crystal	symmetry	case	theory	remark	result	measured
ZnGaAsS	R3m, #160	gap: own, wavelength: 589, thickness: 500	r²SCAN with independent particles and r²SCANh's gap, where absorption reaches 1 per μm	-	E(α = 1 μm⁻¹) 2.16 eV	-
CaPdCu	Imma, #74	-	DFT (r2SCAN)	-	mean atomic volume 18 Å³ per atom	-
TmCuTe2	P3m1, #156	-	Boltzmann equation in the hybrid HSE06	-	HSE06 BTE fraction of phonon thermal conductivity arising from intermode tunneling at room temperature 3.00 %; ratio of maximum to minimum directional lattice thermal conductivity at room temperature from the Boltzmann transport equation with HSE06 1.26; κ_L along the lowest-κ direction at room temperature (HSE06, BTE) 2.33 W m-1 K-1; average fractional linewidth Γ/ω at room temperature from the HSE06 phonon BTE 2.80 %; average lattice thermal conductivity at room temperature from the Boltzmann transport equation (HSE06) 2.73 W m-1 K-1; κ_l,avg (HSE06, T = 300 K, grain size 20 nm) 0.970 W m-1 K-1	-
Cu2HgSnTe2Se2	C2	-	r²SCAN+rVV10	without scattering by electrons	κ_ph,a (300 K, r2SCAN BTE) 1.63 W m-1 K-1; lattice thermal conductivity along the b axis at room temperature (BTE, r2SCAN) 2.07 W m-1 K-1; c-axis lattice thermal conductivity at room temperature from the Boltzmann transport equation with r2SCAN 1.97 W m-1 K-1; isotopically pure average lattice thermal conductivity at room temperature (r2SCAN, BTE) 1.84 W m-1 K-1; largest eigenvalue of κ_lat (r2SCAN, phonon BTE, T = 300 K) 2.07 W m-1 K-1	-
BiScS3	P21/m, #11	-	r²SCAN+D4	-	mean atomic volume 24 Å³ per atom	-
Fe4CoB2P (001) surface	I4/mcm, #140	-	DFT (r2SCAN)	-	work function Φ 4.6 eV	-
GaSiO3	C2/c, #15	-	r²SCANh	-	net magnetization 0.0 μB/atom	-
CaY2Te4	C2/m, #12	-	hybrid DFT (HSE06)	-	ε(0) 13	-
LaCoGe2	Cmcm, #63	-	DFT (r2SCAN)	-	mean atomic volume 19 Å³ per atom	-
zircon ScVO4	-	-	hybrid DFT (HSE06)	-	calculated smallest direct gap 4.17 eV	optical gap = 3.49 eV (77 K, lowest band of the luminescence excitation spectrum)
Ge2AsTe4 (20-1) surface	C2/m, #12	-	r²SCAN+rVV10	-	work function Φ 4.8 eV	-
Sn2Sb2Te5	P-3m1, #164	-	r²SCAN's bands fitted to HSE06's (with spin-orbit coupling)	-	electronic band gap used (HSE06 hybrid functional, spin-orbit effects included) 0.39 eV	-
Ta3Te4	P63/m, #176	-	phonons alone in r²SCAN, at 300 K	-	electronic mean free path ℓ at room temperature calculated with r²SCAN 2.5 nm	-
CaCo2Mn2O8	Imm2	-	r²SCAN+U	-	mean free path at which the normalized cumulative κ_ph reaches 0.5 at room temperature in r²SCAN+U BTE calculations 46.2 nm; 4-phonon to total scattering rate ratio τ_4ph⁻¹/τ_tot⁻¹ for heat-carrying modes (phonon BTE, r2SCAN+U, 300 K) 3.0 %	-
Y3Ni2Zn9	Immm, #71	-	r²SCAN+rVV10	-	ρ_calc 6.98 g cm⁻³; energy relative to competing phases 35 meV per atom; atomisation energy per atom 3.09 eV per atom; DOS at the Fermi level 0.58 per eV per atom	-
Na2HgSiTe4	I-4, #82	-	DFT (r2SCAN)	-	ρ_calc 4.59 g cm⁻³; energy relative to competing phases 39 meV per atom; atomisation energy per atom 2.57 eV per atom	-
Sr2YAg5Se6	C2/m, #12	-	DFT (r2SCAN)	-	mean atomic volume 25 Å³ per atom	-
HfTe4 (110) surface	P4/mcc, #124	-	DFT (r2SCAN)	-	work function Φ 4.5 eV	-
RbSbTeO6	P312, #149	-	DFT (r2SCAN)	-	mean atomic volume 17 Å³ per atom	-
ZrVP	Pnma, #62	-	DFT (r2SCAN)	-	ρ_calc 6.27 g cm⁻³; energy relative to competing phases -120 meV per atom; atomisation energy per atom 5.80 eV per atom; DOS at the Fermi level 0.44 per eV per atom	-
SbO2F (010) surface	Cc, #9	-	DFT (r2SCAN)	-	specific surface energy 1.2 J m⁻²	-
RbHoBr4 (331) surface	C2/c, #15	-	r²SCAN+rVV10	-	specific surface energy 0.1 J m⁻²	-
CuAs2O6	C2/m	-	r²SCAN+U	-	min ω_opt(Γ) 139 1/cm	-
ZnInAlS4	I-4, #82	-	DFT (r2SCAN)	-	high-frequency dielectric constant 5.10; min ω_opt(Γ) 91 1/cm; top of the phonon spectrum at Γ with the LO–TO correction applied 475 1/cm; average polar-mode frequency ⟨ω⟩ 176 1/cm	-
Ag3ZnF6	P21/c, #14	-	DFT (r2SCAN)	-	heat of formation -1.6 eV per atom	-
NaGaGe2O6	C2/c	-	hybrid DFT (HSE06)	-	calculated smallest direct gap 5.05 eV	-
Ga2Ti2O7	P21/c, #14	-	r²SCANh	-	net magnetization 0.0 μB/atom	-
KBaTa2O6	P4/mmm, #123	-	r²SCAN, from the Fermi surface	-	mean intraband plasma frequency 3.80 eV	-
CaGa4O7	C2/c	temperature: 300, mass of: Ca, mass: 87.6	Boltzmann equation in r²SCAN, with Ca's mass set to 87.6	-	relative coherence contribution to the lattice thermal conductivity at room temperature (BTE, r2SCAN, one element's mass changed) 6.63 %; four-phonon scattering fraction for heat-carrying modes at room temperature from the Boltzmann transport equation with r2SCAN and an altered atomic mass for one element 8.4 %; mean free path Λ_50 at which the normalized cumulative κ_lat reaches 0.5 (r²SCAN BTE, one element's mass modified, T = 300 K) 40.9 nm; a-axis lattice thermal conductivity κ_lat at room temperature with mass substitution on one element (r2SCAN, phonon BTE) 5.56 W m-1 K-1; κ_L along b at room temperature (r2SCAN, phonon BTE, modified mass for one element) 5.34 W m-1 K-1; phonon thermal conductivity in the c direction at room temperature from the BTE with r2SCAN force constants and one element assigned a different mass 8.04 W m-1 K-1	-
TiVN2	R-3m, #166	gap: HSE06, wavelength: 193, period: 100, width: 30, height: 150	r²SCAN, with independent particles	-	index of refraction of the film at 193 nm 2.27; film k at 193 nm 1.91	-
CsCuZrS3	Cmcm, #63	-	r²SCAN+rVV10	-	ρ_calc 4.51 g cm⁻³; energy relative to competing phases -113 meV per atom; atomisation energy per atom 4.86 eV per atom	-
Bi2NiO6	P42/mnm, #136	-	r²SCAN+U	without scattering by spins	BTE-calculated LTC along the a axis at room temperature using r2SCAN+U 10.69 W m-1 K-1; κ_lat,b (300 K, BTE, r²SCAN+U) 10.69 W m-1 K-1; c-axis lattice thermal conductivity at room temperature from the Boltzmann transport equation with r2SCAN+U 11.20 W m-1 K-1; largest eigenvalue of κ_lat (r2SCAN+U, phonon BTE, T = 300 K) 11.20 W m-1 K-1; orientation-averaged κ_ph at room temperature with all elements monoisotopic (Boltzmann transport, r2SCAN with a Hubbard U correction) 10.90 W m-1 K-1	-